Computed values

DFT-PBE gives ScZrNi (Fmmm) an energy of formation of -0.31 eV per atom.

DFT (r2SCAN) predicts that MgRh₆P₄ (P6̄m2) has a net moment of 0.00 μB per atom.

DFT (r2SCAN) predicts that Cs₂NaFe₃As₄ (Ibam) has a volume of 26.9 Å³ per atom.

DFT-PBE predicts that LiB (P6₃/mmc) has a net moment of 0.00 μB per atom.

DFT (r2SCAN) predicts that Li₂CoRhS₄ (C2/c) has a volume of 15.0 Å³ per atom.

DFT (r2SCAN) gives Ni₃TeO₆ (Pc) an energy of formation of -1.14 eV per atom. As measured, Ni3TeO6 (R3) has a formation enthalpy of -1265 kJ/mol (powder, 298 K, transpiration vapour pressure).

r²SCAN+rVV10 gives NbSBr (R3m) a volume of 22.3 Å³ per atom.

r²SCAN+rVV10 predicts that Cs₂Zn₃S₄ (Ibam) has a bulk modulus of 36 GPa.

DFT (r2SCAN) gives TlReCl₆ (F4̄3m) a net moment of 0.25 μB per atom.

DFT (r2SCAN) predicts that Sc₂Ru₃Os (P6₃/mmc) has a shear modulus of 54 GPa and a Young's modulus of 150 GPa.

r²SCAN+U predicts that Be₂WMoO₈ (P3₂21) has a theoretical least direct gap of 4.64 eV.

r²SCAN+rVV10 predicts that Gd₄CN₂Cl₂ (P3̄m1) has an energy of formation of -1.76 eV per atom.

PBEsol+DMFT at 600 K, paramagnetic gives Mn3(BO3)2 (Pnnm) (double counting: following, kelvin: 600) a gap of the paramagnet by DMFT of 4.6 eV, a paramagnet's largest lasting local moment along one axis by DMFT of 4.9 μB and a largest instantaneous local moment along one axis by DMFT of 4.88 μB.

hybrid DFT (HSE06) predicts that Tl2Ag2SnTe4 (P2/c) has a theoretical least direct gap of 0.63 eV.

r²SCAN+U+rVV10 gives WCl3 (Immm) a largest atomic moment of 1.87 μB, a magnetisation of 0.00 T and a lead of parallel spins over the best other order of -87.8 meV per magnetic atom.

r²SCAN+rVV10 gives Cs₃ZrAs₂ (Ibam) a volume of 39.7 Å³ per atom.

hybrid DFT (HSE06) gives CuBeScTe₃ (R3m) a theoretical least direct gap of 1.60 eV.

DFT (r2SCAN) gives Cu₂N₂ICl (Pmn2₁) an energy of formation of -0.26 eV per atom.

DFT-PBE predicts that K₃MnTe₄Br (I4/mcm) has a density of 3.40 g/cm³, an energy above competing phases of 157 meV/atom and a cohesive energy of 2.65 eV/atom.

hybrid DFT (HSE06) gives Cu₃PS₄ (I4̄2m) a theoretical band gap of 2.39 eV.

DFT (r2SCAN) gives LiCu3SeS (P21/m) a theoretical least direct gap of 0.85 eV.

r²SCAN+U predicts that Ba2Co2O5 (P21) has a density of 5.70 g/cm³.

r²SCAN+rVV10 predicts that TlAl(SO4)2 (R-3m) has a density of 4.38 g/cm³, an energy above competing phases of 55 meV/atom and a cohesive energy of 4.77 eV/atom.

optB88-vdW predicts that TlAcTe₂ (R3̄m) has a volume of 40.3 Å³ per atom.